DFT results

When a (101̄0)-oriented surface of melonite (NiTe₂) (6.7 Å thin film) is calculated with DFT-PBE (remark: doubtful), the mean density of states in a window of roughly ±0.2 eV centred on EF is 0.462 states/eV per atom.
When In substituting for Sn in α-SnS (Pnma) (6.25% In) is calculated with HSEsol (remark: doubtful), the total spin magnetic moment of the cell is 0.500 μ_B and the highest spin magnetic moment among all atomic sites is 0.151 μ_B.
We ran DFT (LDA) on a NbH(0 0 1) slab (I4/mmm) (11.8 Å thin film) (remark: doubtful: it includes the strain energy of another functional's geometry) and found that its surface energy is 2.95 J/m2.
We ran GFN1-xTB (tight binding) on Ge₂Si₇C (Cm) and found that its mean density of states in a window of roughly ±0.4 eV centred on EF is 0.065 states/eV per atom.
When Al₂InGa₃AsN₅ (P3) is calculated with DFT-PBEsol, the average electronic part of the relative permittivity is 7.140 and the mean long-wavelength refractive index is 2.672.
When Cu₂SeSO₈ (Amm2) is calculated with DFT-PBE (remark: doubtful: it includes the strain energy of another functional's geometry), the E_mix (ref. CuSeO₄ and CuSO₄, both Cmcm) is 5.046 meV atom⁻¹.
When a Li₂GeO₃(1 1 0) slab (Cmc2₁) (4.8 Å thin film) is calculated with DFT-PBEsol, the surface energy is 0.92 J/m2.
We ran DFT-PBE on a film, in (112̄0) orientation, of InGaPAs (slab thickness of about 8 Å, indexed in the ordered cell, As atoms nearest the surface replaced with N) and found that its computed bandgap energy is 1.00 eV.
We ran DFT (r2SCAN) on a zinc-blende SiC(1 1 0) slab (4.6-Å-thick slab passivated with hydrogen) and found that its film thickness t between the outermost non-hydrogen atom centers is 3.057 angstrom and its shortest distance between non-H atoms is 1.868 angstrom.
When C incorporated on the N sublattice in Al₂NP (P3m1) (substitution level 1/9) is calculated with DFT-PBEsol (remark: doubtful), the substitution energy is 2.11 eV.
We ran DFT-PBE on a PtNiAl₂(1 0 0) slab (Pmn2₁) (6.2 Å thin film) and found that its surface energy is 1.59 J/m2.
When Ge₂BiSbS₅ (Cm) is calculated with mBJ, the hole effective mass (harmonic mean over directions) is 0.544 m_0.
When the (001) surface of rock-salt BaSe (Fm-3m) (13.1 Å film) is calculated with HSE06+D3(BJ), the E_vac − E_CBM is 2.09 eV. In experiments on BaSe (cubic, Fm-3m), the electron affinity is 0.95 eV (298 K).
When WMoS₄ (P3̄m1) is calculated with r2SCAN+rVV10, the computed largest Eg near the Fermi energy is 0.977 eV and the computed occupied-unoccupied gap is 0.977 eV. Experimentally, WMoS4 (alloy, P63/mmc) has a band gap of 1.4 eV (photoluminescence at ambient conditions).
We ran DFT (LDA) on a ScInN₂(112̄0) slab (P3m1) (5.3 Å thin film) and found that its IP is 4.55 eV.
When In₃Al₃P₃Sb₂As (Pmm2) is calculated with DFT-PBE, the mean density of states in a window of roughly ±0.4 eV centred on EF is 0.044 states/eV per atom, the polycrystalline shear modulus in the Voigt-Reuss-Hill approximation is 30.15 GPa, the Hill-averaged Young's modulus is 76.56 GPa, the maximum zone-centre phonon frequency ω_max of the modelled cell is 390.0 cm-1, the E_mix (ref. InAlPAs and InAlPSb, both Pmm2) is 10.70 meV atom⁻¹ and the polycrystalline Poisson's ratio ν (Hill average) is 0.270.
We ran vdW-DF-cx on LaAgW₂O₈ (C2/m) and found that its E_form is -2.43 eV atom⁻¹.
We ran MS2 on a TiVSi₄(0 0 1) slab (P2/c) (5.8 Å thin film) (remark: doubtful: it includes the strain energy of another functional's geometry) and found that its surface energy is 2.10 J/m2.
When a B2 RuSi(1 1 0) slab (4.1 Å thin film) is calculated with SevenNet-0 (machine-learned potential), the surface energy is 0.98 J/m2.
We ran DFT-PBEsol on a CoNi₂Al₃(1 1 0) slab (P4/mmm) (4.0 Å thin film) and found that its computed bandgap energy is 0.00 eV.
When Hf2ZrTiO8 (C222) is calculated with DFT-PBEsol, the electron effective mass is 0.84 m_0.
We ran vdW-DF2 on V substituting for Sn (site 1 of 2) in MgCdSn2O6 (R3) (1 in 8) and found that its total spin magnetic moment of the cell is 0.999 μ_B and its highest spin magnetic moment among all atomic sites is 0.899 μ_B.
We ran RPBE on the (11-20) surface of GaAlB2N4 (P3m1) (5.8 Å film) and found that its IP is 4.95 eV.
We ran AM05 on O incorporated on the N sublattice in zinc-blende AlN (substitution level 1/27) (remark: doubtful) and found that its total spin magnetic moment of the cell is 0.318 μ_B and its highest spin magnetic moment among all atomic sites is 0.002 μ_B.